Compound & Space group & Method & Remark & Total magnetic moment per atom [μ_B/atom] & experiment \\
\hline
Hf3Sn2S8 & Pbam & r2SCAN+rVV10 & - & 0.00 & - \\
SnGe2Si2 & C2 & r2SCAN+rVV10 & - & 0.00 & - \\
KLi2NbS4 & I-42m & HSEsol & - & 0.00 & - \\
GaB$_{6}$ & No. 166 & DFT (r2SCAN) & - & 0.00 & - \\
double perovskite Ca$_{2}$ScOsO$_{6}$ & - & DFT (r2SCAN) & - & 0.00 & - \\
Ba$_{12}$MoSn$_{2}$SbP$_{12}$ & No. 1 & r2SCAN+rVV10 & - & 0.00 & - \\
BeAl$_{4}$B$_{2}$O$_{10}$ & No. 7 & DFT (r2SCAN) & - & 0.00 & - \\
Hf$_{2}$N$_{2}$Te & No. 164 & r2SCAN+rVV10 & - & 0.00 & - \\
GeSi17C18 & Cm & HSE06+D3 & - & 0.00 & - \\
Zr2Fe3Pd & R-3m & DFT (r2SCAN) & - & 0.00 & - \\
AlP & No. 148 & DFT (r2SCAN) & - & 0.00 & - \\
Ca$_{3}$Mg$_{2}$As$_{2}$Te$_{2}$ & No. 164 & r2SCAN+rVV10 & - & 0.00 & - \\
K$_{4}$MgS$_{3}$ & No. 2 & r2SCAN+rVV10 & - & 0.00 & - \\
KHf$_{5}$Ta$_{3}$Sb$_{4}$S$_{24}$ & No. 149 & DFT (r2SCAN) & - & 0.00 & - \\
NbPd$_{3}$ & No. 194 & DFT-PBEsol & - & 0.00 & - \\
CoNi & R-3m & DFT (r2SCAN) & - & 1.27 & CoNi (alloy, Fm-3m): saturation moment per atom 1.235 μB (magnetic induction) \\
LiAgZnGeO$_{4}$ & No. 7 & DFT (r2SCAN) & - & 0.00 & - \\
BSe & No. 166 & r2SCAN+D4 & - & 0.00 & - \\
PbB$_{2}$O$_{4}$ & No. 56 & DFT (r2SCAN) & - & 0.00 & - \\
Li$_{3}$Cd$_{28}$VSe$_{32}$ & No. 146 & r2SCAN+rVV10 & - & 0.00 & - \\
GeV$_{2}$O$_{6}$ & No. 12 & r2SCAN+U & - & 0.00 & - \\
Ta$_{2}$OsHg & No. 129 & DFT (r2SCAN) & - & 0.00 & - \\
Ca$_{4}$SnO$_{2}$ & No. 62 & DFT (r2SCAN) & the magnetic order is undecided & 0.11 & - \\
CaGa4 & C2/m & DFT (r2SCAN) & - & 0.00 & - \\
Pd3Pt3Pb2Si & P-62m & DFT (r2SCAN) & - & 0.00 & - \\
Ir3OsSb3Te2S3 & P21 & r2SCAN+rVV10 & - & 0.00 & - \\
Sr4Sn12GeO15 & P3 & hybrid DFT (HSE06) & - & 0.00 & - \\
Mg$_{4}$In$_{2}$N & No. 141 & DFT (r2SCAN) & - & 0.00 & - \\
BaMgGe & P4/nmm & DFT (r2SCAN) & - & 0.00 & - \\
Hg2Sc4N3 & P-3m1 & DFT (r2SCAN) & - & 0.00 & - \\
CsInO2 & I-42d & hybrid DFT (HSE06) & - & 0.00 & - \\
RhZn$_{6}$GaSb$_{8}$ & No. 1 & r2SCAN+rVV10 & - & 0.00 & - \\